First-principles data

Crystal	Space group	System	experiment	Method	Volume [Å³ per atom]
triclinic Zr$_{3}$Se$_{2}$S$_{4}$	P$\bar{1}$	-	-	r2SCAN+D3(BJ)	23.8
orthorhombic MnCu$_{7}$Sb$_{4}$	Amm2	under uniaxial strain of -2% in the [001] direction	-	GGA-PBE	16.7
hcp yttrium	P6$_{3}$/mmc	under uniaxial strain of +0.75% in the [11$\bar{2}$0] direction	unstrained Y (P63/mmc): volume = 33.79 Å³/atom (diffraction)	MEAM (force field)	33.3
monoclinic ordered InP$_{0.75}$As$_{0.25}$	Pm	-	-	r2SCAN meta-GGA	26.4
triclinic ZrGeSi$_{2}$N$_{4}$O$_{2}$	P1	-	-	GGA-PBE	14.3
Hf2Ti2VSi3	Pm	+0.75% biaxial strain in the (010) plane	-	PET-OMat-S (machine-learned potential)	16.7
tetragonal TaVN$_{2}$	P4/mmm	-	-	PET-OMat-S (machine-learned potential)	10.0
Zn4S2SeTe	P3m1	-	-	DFT-LDA	21.5
cubic perovskite potassium niobate	-	biaxially strained by -2% in the (001) plane	unstrained KNbO3 (P4mm): volume = 12.98 Å³/atom (diffraction)	GGA-PBE	12.7
tetragonal ScAg$_{2}$	I4/mmm	-	-	DFT-LDA	17.3
tetragonal ordered In$_{0.5}$Sc$_{0.5}$N	P4/mmm	-	-	GGA-PBEsol	11.9
PbMgSSe	Pmm2	-	-	WC	25.3